Computed values

Sr₂TiRuO₆ [P4/mmm], external pressure of 1.5 GPa by r2SCAN → volume 12.0 Å³ per atom
SbVSe₄ [P6̄m2], antiferromagnetic order between adjacent (101̄0) planes by LDA → volume 21.6 Å³ per atom
SnSi₅ [C2/m], (100)-plane biaxial strain: -1.5% by GFN1-xTB (tight binding) → volume 22.9 Å³ per atom
InCu7O4 [R-3m], at 8 GPa by MACE-MPA-0 (machine-learned potential) → volume 12.7 Å³ per atom
SnPbCd₂Zn₄Te₈ [Pm] by PBE → volume 33.9 Å³ per atom
Ba₂ZrSnO₆ [Fm3̄m], external pressure of 5 GPa by rigid-ion Morse (force field) → volume 14.0 Å³ per atom
ScAgBr₄ [P2/m], -0.8% uniaxial deformation along [001] by PBE+D3(BJ) → volume 28.1 Å³ per atom
Ti₃CuAl₂ [P2/m], (001)-plane biaxial strain: -1% by MACE-MPA-0 (machine-learned potential) → volume 15.4 Å³ per atom
MgZn₂In₂O₆ [R3m], (0001)-plane biaxial strain: +0.8% by PBEsol → volume 12.9 Å³ per atom
hcp Tl by PBE → volume 31.1 Å³ per atom [measured: volume 28.57 Å³/atom (297 K, diffraction)]
NbBSi₂ [R3m], (0001)-plane biaxial strain: -1.5% by PBEsol → volume 13.4 Å³ per atom
NaCuI₂ [R3̄m] by PBEsol → volume 27.0 Å³ per atom